When Sn2Cd2S3Se (Cm) (on the lattice of Pb2Sn2S3Se) is calculated with r²SCAN, the theoretical energy gap is 1.03 eV.
We ran AM05 on V3Mo3Sn2 (R32) and found that its theoretical energy gap is 0.00 eV.
When Cu2Pd (C2/m) is calculated with r2SCAN+D3(BJ), the cell volume per atom is 12.4 Å³/atom.
When IrKS2 (R3m) (+1.5% uniaxial strain along [0001]) is calculated with PET-OMAD-S+D3(BJ) (machine-learned potential), the cell volume per atom is 19.1 Å³/atom.
We ran GGA-PBEsol on Sn2Si3C3 (Pm) and found that its electronic density of states near the Fermi level (within about 0.2 eV) is 0.192 states/eV per atom.
We ran r²SCAN on Cd4SeTe3 (Cmmm) and found that its theoretical energy gap is 0.00 eV.
We ran r²SCAN on strontium metavanadate (C2/m) (at 2 GPa) and found that its longest O bond length in the first coordination shell is 2.072 angstrom and its volumetric strain is -2.898 %.
When FeTiO3 (Amm2) is calculated with TM, the formation energy from the elements is -2.21 eV atom⁻¹. As measured, FeTiO3 (ilmenite, R-3) has a formation enthalpy of -1236.6 kJ/mol (298 K).
We ran BEEF-vdW on Pt5Se6Te4 (P3m1) and found that its cell volume per atom is 23.8 Å³/atom.
We ran revTPSS on InZnCsBr4Cl2 (C2) (remark: doubtful: it includes the strain energy of another functional's geometry) and found that its formation energy from the elements is -1.23 eV atom⁻¹.
When tantalum phosphide (I41md) (-3.6% uniaxial strain along [001], other dimensions held) is calculated with GGA-PBEsol (remark: without LO-TO splitting), the highest Γ-point phonon frequency is 429 cm⁻¹. When unstrained TaP (I41md) is measured, the highest zone-centre phonon is 411 cm⁻¹ (single crystal, Raman at room temperature).
When sodium lanthanum titanate (C2/m) is calculated with HSE06, the cell volume per atom is 15.9 Å³/atom.
We ran GGA-PBEsol on AlMoN2 (I41/amd) and found that its formation energy from the elements is -0.70 eV atom⁻¹.
When CdMgTe2 (P4/mmm) is calculated with LDA (VWN), the electronic density of states near the Fermi level (within about 0.2 eV) is 0.369 states/eV per atom and the Fermi velocity averaged over the Fermi surface is 4.046 10⁵ m/s.
When KFrBr2 (R-3m) is calculated with GGA-PBEsol, the cell volume per atom is 41.8 Å³/atom.
When Sn2Ag (Fm-3m) is calculated with HSE06, the minimum optical phonon frequency ω_min at the Γ point (imaginary modes negative) is 86.54 cm⁻¹.
We ran HSE06 on Mg3NSb (Pm-3m) and found that its cell volume per atom is 16.3 Å³/atom.
We ran BLYP on CsBa2NaCl6 (R3) and found that its cell volume per atom is 39.2 Å³/atom.
When ZnNiRhCa2 (Imm2) is calculated with r²SCAN, the electronic density of states near the Fermi level (within about 0.2 eV) is 0.424 states/eV per atom.
When rubidium hydrogen selenide (P-1) is calculated with HSE06, the theoretical energy gap is 3.64 eV.
When Hg2Ag2LaMg (P-3m1) is calculated with r²SCAN, the D_calc is 9.296 g cm⁻³, the ⟨dNN⟩ is 2.920 angstrom, the a-axis lattice constant is 4.785 angstrom, the length of lattice vector c is 7.028 angstrom and the mean distance d_avg of the 10 nearest atoms from the Hg site is 3.099 angstrom.
We ran GGA-PBEsol on Zr2S (P63/mmc) and found that its electronic density of states near the Fermi level (within about 0.2 eV) is 0.435 states/eV per atom, its polarization-averaged intraband plasma energy is 2.733 eV, its unscreened plasma energy in the basal plane is 2.532 eV, its ωp ∥ c is 3.096 eV, its direction-averaged ρλ is 25.65 10⁻¹⁶ Ω m² and its (ρλ)_ab is 28.70 10⁻¹⁶ Ω m².
We ran rVV10 on TiHfSe2Te2 (P-3m1) (+0.5% uniaxial strain along [11-20]) and found that its electronic density of states near the Fermi level (within about 0.2 eV) is 0.519 states/eV per atom, its strain energy per atom is 0.140 meV atom⁻¹ and its σ (uniaxial, tension positive) is 0.390 GPa.
When AgCuHf (I4mm) is calculated with r²SCAN, the formation energy from the elements is -0.02 eV atom⁻¹.